DFT results

At the GGA-PBEsol level, a (110)-oriented Si surface (space group C2/m) (13.9 Å film, hydrogen-capped) shows a valence band maximum below the vacuum level of 4.7 eV.
According to GGA-PBEsol, the neutral Nb vacancy (V_Nb) in Nb₃TaC₄ (space group Pm3̄m) (32-atom cell, from the pure elements) has a formation enthalpy of 5.0 eV.
According to r²SCAN, a (100)-oriented MoWGe₂Si₂ surface (space group Cmmm) (4.7 Å film) has a DOS within ~0.2 eV of EF of 0.618 states/eV per atom.
Measurements on WIr3 (P63/mmc) find a = 5.496, c = 4.39 Å (diffraction). According to r²SCAN, D019 WIr3 (space group P63/mmc) has a unit-cell edge length a of 5.516 angstrom and a length of lattice vector c of 4.409 angstrom.
According to HSE06@PBE, RbH₂ZnOI₃ (space group Cc) has a calculated band gap of 3.9 eV.
At the MACE-MPA-0+D3(BJ) (machine-learned potential) level, OsSr₂H₆ (space group Fm3̄m) shows a heat of formation of -0.7 eV per atom.
According to SevenNet-l3i5 (machine-learned potential), Sb substituting for Se in Pb4S3Se (space group Pmmm) (1 in 4) has a substitution energy E_sub of 1.5 eV.
At the GGA-PBE level, Ni₂CoSi₄Ge₂ (space group Imm2) shows a mean interatomic distance between germanium and its 4 nearest neighbouring atoms of 2.403 angstrom.
According to r²SCAN, a (100)-oriented tetragonal HfO₂ surface (7.1 Å film) (remark: doubtful: it includes the strain energy of another functional's geometry) has a surface energy σ of 1.3 J m-2.
At the GGA-PBE level, a (110)-oriented Mo₃W surface (space group Cmme) (3.9 Å film) shows a DOS within ~0.2 eV of EF of 1.223 states/eV per atom.
At the GGA-PBEsol level, neutral interstitial Pt (Ptᵢ) in Al₃Pt₂ (space group P3̄m1) (30-atom cell) (remark: doubtful) shows a DOS within ~0.4 eV of EF of 0.201 states/eV per atom.
Experiment gives SiO2 (amorphous) an ionisation energy of 9.4 eV. According to DFT-LDA, a (110)-oriented rutile-type SiO₂ surface (5.9 Å film) has a valence band maximum below the vacuum level of 8.4 eV.